Calculated properties

BaGeN2 (Cmce); HSE06; calculated energy band gap: 3.47 eV
hexagonal BiSrNa (P-62m); r2SCAN+rVV10; net magnetization: 0.00 μB/atom
rhombohedral Ag2GeBr6 (R-3); r2SCAN+rVV10; volume per atom: 26.5 Å³ per atom
RaZnBi2 (I4/mmm); r2SCAN+rVV10; ρ: 8.81 g/cm^3; E_hull (compound itself excluded from the hull): 5 meV atom⁻¹; cohesive energy per atom: 2.66 eV/atom; DOS at the Fermi level: 0.17 per eV per atom
hexagonal NiUAs (P63/mmc); r²SCAN; largest atomic magnetic moment: 2.34 μ_B; net magnetization: 0.00 T; magnitude of the spin polarisation P at the Fermi energy: 0.0 %; energy gain of the FM state over the most stable alternative spin configuration: -53.4 meV per magnetic atom
cubic Zn2La (Fd-3m); PBE; ΔHf: -0.33 eV/atom [observed: Zn2La (Imma): formation enthalpy = -0.3493 eV/atom (powder, 298 K, solution calorimetry in liquid tin)]
hexagonal La5Te3 (P63/mcm); r2SCAN+rVV10; ΔHf: -1.34 eV/atom
hexagonal AuCeGe (P63mc); r²SCAN; volume per atom: 23.0 Å³ per atom [observed: volume = 22.79 Å³/atom (diffraction)]
rhombohedral MnRbBrCl3 (R3); r²SCAN; largest atomic magnetic moment: 3.64 μ_B; net magnetization: 0.26 T; energy gain of the FM state over the most stable alternative spin configuration: 21 meV per magnetic atom
monoclinic LaSbOSe2 (P21/m); HSE06; net magnetization: 0.00 μB/atom
hexagonal GaLiSi (P63mc); derived from the RPA on formation and cohesion (on PBEsol's orbitals); RPA formation energy per Li atom: -0.69 eV
monoclinic Ba2SiSe4 (P21/m); PBE; ρ: 4.68 g/cm^3; cohesive energy per atom: 4.17 eV/atom [observed: density = 4.9 g/cm³ (monoclinic, calculated from X-ray cell)]
tetragonal Ir15Zr2U3 (P4/mmm); PBEsol, fully quasi-harmonic; mean linear thermal expansion coefficient at 300 K (full QHA, PBEsol): 6.8 ppm/°C
Tl4GeS4 (Cc); HSE06; calculated Eg^dir: 2.66 eV
orthorhombic MoCl3 (molybdenum trichloride) (Pmmn); r2SCAN+rVV10; largest atomic magnetic moment: 1.75 μ_B; net magnetization: 0.00 T
hexagonal PbAgSm (P63mc); PBE; ρ: 9.86 g/cm^3; DOS at the Fermi level: 0.16 per eV per atom
tetragonal Ag2SiP2 (I-42d); r²SCAN; high-frequency dielectric constant ε∞ (r2SCAN): 12.49
rhombohedral RbSrF3 (rubidium strontium fluoride) (R-3); r²SCAN; net magnetization: 0.00 μB/atom
tetragonal BePtNi2Co2 (P4/mmm); r²SCAN; volume per atom: 11.0 Å³ per atom
tetragonal K2PdCl4 (potassium tetrachloropalladate) (P4/mmm); G0W0@HSE06; minimum direct G0W0 band gap (HSE06 starting point): 4.87 eV; minimum direct gap minus fundamental gap (G0W0 on HSE06): 0.17 eV [observed: optical gap = 1.83 eV (single crystal, 8 K, optical absorption)]
tetragonal RuCo3Fe2Si2 (P-4m2); r2SCAN+rVV10; ρ: 8.13 g/cm^3; E_hull (compound itself excluded from the hull): 23 meV atom⁻¹; cohesive energy per atom: 5.56 eV/atom; DOS at the Fermi level: 0.20 per eV per atom
tapiolite-(Mn) (manganese tantalate); PBE+U; ρ: 7.76 g/cm^3 [observed: MnTa2O6 (tantalite, Pbcn): density = 8.1 g/cm³]
monoclinic NbBr2Cl2 (Cm); HSE06; calculated energy band gap: 1.90 eV
CsTi4Hg4 (Cmmm); r²SCAN; net magnetization: 0.00 μB/atom
trigonal MnSb2O6 (manganese antimonate) (P-31m); r2SCAN+U; ρ: 5.96 g/cm^3; E_hull (compound itself excluded from the hull): 27 meV atom⁻¹
cubic V2RbCsF6 (Fm-3m); r2SCAN+U; volume per atom: 15.2 Å³ per atom
rhombohedral lanthanum cobalt manganite; r2SCAN+U; net magnetization: 0.60 μB/atom [observed: La2CoMnO6 (P21/c): saturation moment per atom = 0.568 μB (powder, 5 K, vibrating-sample magnetometry at 5 T)]
orthorhombic Nb2CrO6 (Cmmm); r2SCAN+U; volume per atom: 13.3 Å³ per atom
cesium silver antimony iodide double perovskite; r²SCAN; volume per atom: 43.6 Å³ per atom
LiBiTe2 (I41/amd); rev-vdW-DF2; net magnetization: 0.00 μB/atom
orthorhombic TiLiCl3 (F222); r2SCAN+U+rVV10; ΔHf: -1.91 eV/atom
orthorhombic ThI2Br2 (Imma); r2SCAN+rVV10; ΔHf: -1.67 eV/atom